* SrSc<sub>2</sub>O<sub>4</sub> in Ama2: GGA-PBEsol mean atomic volume 17 Å^3/atom
* Mo<sub>4</sub>N<sub>3</sub> in R-3m: PET-MAD-S 1.6 (machine-learned potential) mean atomic volume 11 Å^3/atom
* alpha-rhombohedral B, uniaxial [11-20] strain of +1.5%: PET-OMAD-S (machine-learned potential) mean atomic volume 7 Å^3/atom; vs experiment: unstrained B (R-3m): volume 7.32 Å³/atom (diffraction)
* SnTeS<sub>4</sub> in P2/m: rev-vdW-DF2 mean atomic volume 24 Å^3/atom
* Sn<sub>5</sub>STe<sub>4</sub> in C2/m: rSCAN mean atomic volume 31 Å^3/atom
* La<sub>2</sub>O<sub>2</sub>Te in I4/mmm, uniaxial [110] strain of +2.25%: r²SCAN mean atomic volume 23 Å^3/atom; vs experiment: unstrained La2O2Te (I4/mmm): volume 22.13 Å³/atom (diffraction)
* Ti<sub>2</sub>Bi in I4/mmm, +2% isotropic strain within the (100) plane: GGA-PBEsol mean atomic volume 20 Å^3/atom
* Cs<sub>2</sub>KInBr<sub>4</sub> in P2/m, at 1.5 GPa: PET-OMAD-S (machine-learned potential) mean atomic volume 37 Å^3/atom
* Rb2TlTaSe4 in I-42m: GGA-PBEsol mean atomic volume 33 Å^3/atom
* Ta<sub>4</sub>As<sub>5</sub>P<sub>3</sub> in P1: HISS mean atomic volume 17 Å^3/atom
* Cs3F2Cl in P-3m1: WC mean atomic volume 30 Å^3/atom
* SrZnCu<sub>2</sub>As<sub>2</sub> in P-3m1: r2SCAN+SOC mean atomic volume 18 Å^3/atom
* Zr<sub>4</sub>Si<sub>2</sub>CN in P-3m1, -1.5% isotropic strain within the (0001) plane: MS0 mean atomic volume 15 Å^3/atom
* KAg<sub>2</sub>SbSe<sub>4</sub> in I-42m: PET-OMat-S (machine-learned potential) mean atomic volume 30 Å^3/atom
* Na2PbSe2 in P-3m1: HSE mean atomic volume 27 Å^3/atom
* Cd5HgSe4Te2 in P3m1, +4.5% uniaxial strain along [11-20]: GAM mean atomic volume 35 Å^3/atom